Crystal & Symmetry & Theory & Volume per atom [A^3/atom] & experiment \\
\hline
IrZnIn2 & P63/mmc & DFT (r2SCAN) & 18.4 & - \\
Mg-Ti-Ta compound MgTiTa & P4/nmm & DFT (r2SCAN) & 19.2 & - \\
PtRh₅Te₁₂ (platinum rhodium telluride) & C2/m & r2SCAN+rVV10 & 25.1 & - \\
CsNaPb₂Cl₆ (cesium sodium lead chloride) & R3 & r2SCAN+rVV10 & 32.0 & - \\
Cu-Zn compound CuZn₄ & I4/m & DFT (r2SCAN) & 13.3 & - \\
Nd-Ni-Al compound NdNiAl₄ & Cmcm & DFT (r2SCAN) & 17.8 & - \\
CrCoAs₂ (chromium cobalt arsenide) & Pmn2₁ & DFT (r2SCAN) & 15.1 & - \\
C9H9CuNO2S & P-1 & r2SCAN+rVV10 & 9.6 & volume = 9.96 Å³/atom (120 K, diffraction) \\